DFT results

rhombohedral NiCoF<sub>6</sub> [R-3] by r²SCAN+U => energetic preference for ferromagnetism over the lowest-lying alternative ordering 13 meV per magnetic atom
rock-salt YSb [Fm-3m] by derived from r²SCAN and from the RPA on formation and cohesion (on PBE's orbitals) => RPA correction to E<sub>form</sub> 0.05 eV/atom
orthorhombic CsPbBi [Imm2] by r2SCAN => mass per unit volume 6.85 g/cm^3, ΔE vs. competing phases -43 meV per atom, cohesion energy 2.35 eV/atom
monoclinic Li<sub>5</sub>BO<sub>4</sub> [P2<sub>1</sub>/m] by HSE06 => calculated smallest direct gap 8.01 eV
γ-indium(III) selenide [P6<sub>1</sub>] by r2SCAN => bulk modulus B<sub>0</sub> 24 GPa; vs experimental value: bulk modulus = 28.2 GPa (powder, synchrotron X-ray diffraction to 3 GPa)
trigonal Rb<sub>2</sub>ThCl<sub>6</sub> [P-3m1] by r²SCAN0 => net spin moment 0.00 μB per atom
trigonal LuScBe<sub>2</sub>Ga<sub>2</sub> [P3m1] by r2SCAN => mass per unit volume 6.47 g/cm^3, ΔE vs. competing phases 8 meV per atom, cohesion energy 4.10 eV/atom, DOS at the Fermi level 0.15 per eV per atom
orthorhombic TlHgF<sub>3</sub> [Pnma] by HSE06 => calculated smallest direct gap 2.51 eV
Ag2Ni2TiO5 [Pm] by r²SCAN+U => mass per unit volume 6.50 g/cm^3, ΔE vs. competing phases 27 meV per atom
orthorhombic CsNbB<sub>2</sub>O<sub>6</sub> [Pmn2<sub>1</sub>] by r²SCAN+rVV10 => V/N 14.5 Å^3/atom; vs experimental value: volume = 14.58 Å³/atom (diffraction)
rhombohedral GaAlO<sub>3</sub> [R3c] by HSE06 => calculated smallest direct gap 5.97 eV; vs experimental value: GaAlO3 (alloy, R-3c): band gap = 6.45 eV (film, XPS energy-loss onset)
CuAuI4 [P42/mcm] by HSE06 => net spin moment 0.00 μB per atom
monoclinic CsFeSe<sub>2</sub> [C2/m] by r²SCAN+rVV10 => maximum local moment m<sub>max</sub> 3.33 μ_B, saturation magnetic polarisation J<sub>s</sub> 0.00 T, energetic preference for ferromagnetism over the lowest-lying alternative ordering -540 meV per magnetic atom
orthorhombic CdSiAsP [I2<sub>1</sub>2<sub>1</sub>2<sub>1</sub>] by r2SCAN => V/N 22.6 Å^3/atom
orthorhombic Rb<sub>2</sub>MoS<sub>3</sub> [Cmcm] by r²SCAN+rVV10 => net spin moment 0.00 μB per atom
monoclinic CmWO<sub>3</sub>N [Cc] by r²SCAN+rVV10 => calculated smallest direct gap 3.04 eV
BeB2 [P63/mmc] by PBE => net spin moment 0.00 μB per atom
tetragonal SrPrCrO<sub>4</sub> [I4mm] by r²SCAN+U => V/N 13.1 Å^3/atom
cubic In<sub>3</sub>TaS<sub>4</sub> [I-43m] by r²SCAN+rVV10 => enthalpy of formation -0.65 eV/atom
tetragonal HfZn<sub>3</sub>Ga<sub>2</sub> [P4/mmm] by r2SCAN => bulk modulus B<sub>0</sub> 107 GPa
cubic Laves phase ScCo<sub>2</sub> by r2SCAN => V/N 13.7 Å^3/atom; vs experimental value: volume = 13.63 Å³/atom (diffraction)
Na3SbO4 [P2/c] by PBE => calculated smallest direct gap 2.16 eV
tetragonal Mn<sub>6</sub>Ir<sub>2</sub>Au<sub>2</sub>Al [I4/mmm] by r2SCAN => net spin moment 0.00 μB per atom
spinel LiRh<sub>2</sub>O<sub>4</sub> by r2SCAN => maximum local moment m<sub>max</sub> 0.28 μ_B, saturation magnetic polarisation J<sub>s</sub> 0.15 T, abs((N_↑ − N_↓)/(N_↑ + N_↓)) at E<sub>F</sub> 96 %
cubic Cs<sub>3</sub>NbSe<sub>4</sub> [I-43m] by HSE06 => enthalpy of formation -1.25 eV/atom
Li3Mn2NiAs3 [P4/nmm] by r2SCAN => maximum local moment m<sub>max</sub> 3.76 μ_B, saturation magnetic polarisation J<sub>s</sub> 0.00 T, abs((N_↑ − N_↓)/(N_↑ + N_↓)) at E<sub>F</sub> 0.0 %, energetic preference for ferromagnetism over the lowest-lying alternative ordering -485 meV per magnetic atom
RuBi4I2 [I4/m] by an optimally tuned hybrid (PBE-based) => optimally tuned short-range exact-exchange fraction 6.2 %, second central moment of the Wannier function used in the tuning procedure 4.34 Å²
rutile cobalt(II) fluoride by r²SCAN+rVV10 fit to orders => spin-wave bandwidth (total-energy mapping method) 10 meV, θ<sub>CW</sub> (fit to energies of magnetic configurations) -75 K, magnon speed from a fit to the energies of magnetic configurations 3.2 km/s; vs experimental value: Curie-Weiss temperature = -50 K (tetragonal)
tetragonal Cs<sub>2</sub>SrBr<sub>2</sub>Cl<sub>2</sub> [I4/mmm] by r²SCAN+rVV10 => V/N 40.2 Å^3/atom
KAgFeTe2 [I-4m2] by r2SCAN => net spin moment 0.00 μB per atom
cubic Rb<sub>2</sub>AgCuF<sub>6</sub> [Fm-3m] by PBE => net spin moment 0.00 μB per atom
monoclinic Na<sub>2</sub>ZnSiS<sub>4</sub> [Pc] by HSE06 => calculated bandgap energy 4.32 eV